First-principles data

When Bi2Te3 (R-3m) is measured, the electronic permittivity is 85 (in the basal plane). r2SCAN predicts that rhombohedral Bi2Te3 (R-3m) has an ion-clamped dielectric constant of 20.5.
In experiments on Sb2Te3 (R-3m), the formation enthalpy is -56.5 kJ/mol (rhombohedral, 298 K). optB86b-vdW predicts that α-Sb2Te3 has a formation energy of -0.12 eV/atom.
As measured, Mo1 Na2 O4 (Fd-3m) has a refractive index of 1.714 (powder, at 589 nm, grain immersion). r2SCANh predicts that Mo1 Na2 O4 (Fd-3m) (remark: of the electrons alone, at long wavelengths) has a refractive index n of 1.66 and a birefringence Δn of 0.000.
As measured, Ca2 Fe2 O5 (Pnma) has a formation enthalpy of -2.4636 eV/atom (298 K). HSE06+D3 gives Ca2 Fe2 O5 (Pnma) a formation energy of -2.44 eV/atom.